When WRuIr<sub>2</sub>O<sub>8</sub> (P2/m) is calculated with DFT-PBEsol, the density of states N(E) averaged over approximately E<sub>F</sub> ± 0.4 eV is 0.478 states/eV per atom.
We ran WC on Re substituting for Mo in Mo (Im-3m) (3.12% Re) and found that its density of states N(E) averaged over approximately E<sub>F</sub> ± 0.4 eV is 0.686 states/eV per atom.
When a 2D sheet of tetragonal Bi<sub>2</sub>Pd (2 layers) is calculated with PBE+D3(BJ), the cleavage energy is 1.1 J m-2.
When a neutral N vacancy in willemite-II Si3N4 (I-43d) (28-atom cell, N-rich) is calculated with PET-OMat-S (machine-learned potential), the energy of formation is 4.5 eV.
When the (0 1 0) surface of ordered Ta<sub>0.5</sub>Nb<sub>0.5</sub>As<sub>0.5</sub>P<sub>0.5</sub> (Imm2) (8.5 Å film) is calculated with DFT-PBE, the nearest-neighbor distance averaged over all atoms is 2.531 Å, the extent of the slab's atomic coordinates along the surface normal is 7.100 Å and the closest atom–atom distance is 2.475 Å.
We ran DFT-r2SCAN on the (11-20) surface of 2H-SiC (4.6 Å film, hydrogen-capped) and found that its ionization potential is 5.7 eV.
We ran DFT-PBEsol on the (0 1 0) surface of MnP-type PdSi (3.4 Å film) and found that its density of states N(E) averaged over approximately E<sub>F</sub> ± 0.2 eV is 0.483 states/eV per atom.
When a neutral vacancy on the Ag sublattice in AgAuF<sub>4</sub> (I4/mcm) (24-atom cell, from the pure elements) is calculated with SevenNet-l3i5 (machine-learned potential), the energy of formation is 1.3 eV.
When neutral antisite S on the Sn sublattice (site 3 of 3) in ordered SnS<sub>1.5</sub>Se<sub>0.5</sub> (P-1) (24-atom cell, from the pure elements) is calculated with DFT (LDA) (remark: doubtful), the energy of formation is 2.3 eV.
We ran PBE+D3(BJ) on neutral antisite As on the Al sublattice (site 1 of 8) in ordered AlP<sub>0.375</sub>As<sub>0.625</sub> (Cm) (32-atom cell, from the pure elements) (remark: doubtful: it includes the strain energy of another functional's geometry) and found that its energy of formation is 2.2 eV.
We ran DFT-PBEsol on As-site Sn in FeAsS (P2<sub>1</sub>/c) (1 in 12) and found that its lattice constant a is 5.690 Å, its unit cell dimension b is 5.614 Å, its unit-cell edge length c is 5.707 Å, its doped-site bond distance d<sub>avg</sub>, averaged over the 4 nearest neighbours is 2.490 Å and its relative change in mean atomic volume is 1.488 %.
We ran DFT (LDA) on ordered Mg<sub>0.5</sub>Hg<sub>0.5</sub>Se (P3m1) and found that its volume is 27 A^3/atom.
We ran PET-OMat-S+D3(BJ) (machine-learned potential) on W<sub>2</sub>MoS<sub>5</sub>Se (Cm) and found that its polycrystalline shear modulus in the Voigt-Reuss-Hill approximation is 36.45 GPa, its Young's modulus (Voigt–Reuss–Hill average) is 89.89 GPa and its Poisson's ratio (Voigt–Reuss–Hill average) is 0.233.
When ordered Hf<sub>0.125</sub>Zr<sub>0.125</sub>Ti<sub>0.75</sub>O<sub>2</sub> (P1) is calculated with DFT-HSE06 (remark: doubtful: it includes the strain energy of another functional's geometry), the mixing enthalpy with respect to Cm HfTi<sub>3</sub>O<sub>8</sub> and Cm ZrTi<sub>3</sub>O<sub>8</sub> is 0.134 meV per atom.
We ran SCAN on half-Heusler LiZnAs and found that its hole effective mass (harmonic mean over directions) is 0.153 m₀.
We ran DFT-r2SCAN on WPdSi (P-62m) and found that its density of states N(E) averaged over approximately E<sub>F</sub> ± 0.4 eV is 0.581 states/eV per atom.
We ran DFT-PBEsol on the (1 0 0) surface of WRuO<sub>4</sub> (Cmmm) (6.8 Å film) and found that its nearest-neighbor distance averaged over all atoms is 1.894 Å, its extent of the slab's atomic coordinates along the surface normal is 6.680 Å and its closest atom–atom distance is 1.792 Å.
When the (11-20) surface of YAl<sub>2</sub>Ge<sub>2</sub> (P-3m1) (6.4 Å film) is calculated with DFT-PBEsol, the nearest-neighbor distance averaged over all atoms is 2.615 Å, the extent of the slab's atomic coordinates along the surface normal is 4.618 Å and the closest atom–atom distance is 2.533 Å.
When a 2D sheet of TaSnS<sub>4</sub> (P2/m) (1 layer) is calculated with PBE+D3(BJ), the nearest-neighbor distance averaged over all atoms is 2.493 Å, the out-of-plane distance between the outermost atoms is 2.899 Å, the lattice constant a is 3.515 Å and the unit cell dimension b is 6.453 Å.
We ran LDA (VWN) on the (1 1 1) surface of CaF2-type NiSi<sub>2</sub> (12.6 Å film) (remark: doubtful: it includes the strain energy of another functional's geometry) and found that its surface energy γ is 1.3 J m-2.
We ran PBE+D3(BJ) on a 2D sheet of YMoSe<sub>3</sub> (P3m1) (2 layers) and found that its magnetization M is 0.2 μB/atom.
When ordered In<sub>0.5</sub>Ga<sub>0.5</sub>Te (I222) is calculated with DFT-r2SCAN (remark: doubtful: it includes the strain energy of another functional's geometry), the mixing enthalpy with respect to I4/mcm InTe and I4/mcm GaTe is 6.706 meV per atom.
We ran DFT (LDA) on a neutral Mo self-interstitial (Mo_i) in ReMo3S6Se2 (Cm) (24-atom simulation cell) (remark: doubtful: the cells may differ in a second way, such as a distortion that only some of them made, so their differences needn't come from the stated change) and found that its density of states N(E) averaged over approximately E<sub>F</sub> ± 0.4 eV is 0.355 states/eV per atom.
When Sb-site Pb (5-fold site) in SrCu<sub>2</sub>Sb<sub>2</sub> (Cmme) (1 in 12) is calculated with DFT-PBEsol, the substitution energy is 1.0 eV.
When the (11-20) surface of WC-type MoN (P-6m2) (8.6 Å film) is calculated with DFT-PBE, the work function φ is 4.3 eV. Experimentally, MoN (phase not stated) has a work function of 5.33 eV (capacitor top electrode material).
We ran DFT-PBEsol on Pb-site Hf (site 2 of 2) in LiBiPb<sub>2</sub>O<sub>6</sub> (R3) (1 in 6) and found that its lattice constant a is 5.724 Å, its unit-cell edge length c is 14.55 Å, its doped-site bond distance d<sub>avg</sub>, averaged over the 6 nearest neighbours is 2.085 Å and its relative change in mean atomic volume is -1.499 %.
When O-site N in GaAlO<sub>3</sub> (R-3) (8.33% N) is calculated with PBE0@PBE, the computed occupied-unoccupied gap is 2.940 eV, the net μ<sub>spin</sub> per cell is 1 Bohr magnetons and the highest spin magnetic moment among all atomic sites is 0.269 Bohr magnetons.
When ordered PdNiSi<sub>0.5</sub>Ge<sub>1.5</sub> (Pm) is calculated with DFT-r2SCAN, the lattice constant a is 5.500 Å, the unit cell dimension b is 3.468 Å and the unit-cell edge length c is 6.050 Å.
We ran DFT-PBE on the (0001) surface of α-Ga2O3 (R-3c) (4.5 Å film) (remark: doubtful: it includes the strain energy of another functional's geometry) and found that its surface energy γ is 1.6 J m-2.
We ran MS2 on NaSbTe2 (R-3m) and found that its computed VBM–CBM gap is 0.8 eV. In experiments on NaSbTe2 (alloy, Fm-3m), the band gap is 0.47 eV.
We ran PET-OMat-S (machine-learned potential) on the (1 1 0) surface of IrPtCoAl<sub>3</sub> (P4mm) (6.1 Å film) and found that its surface energy γ is 1.7 J m-2.
We ran DFT-PBEsol on the (1 0 0) surface of RhCuAl<sub>4</sub> (I422) (9.0 Å film) (remark: doubtful) and found that its surface energy γ is 1.7 J m-2.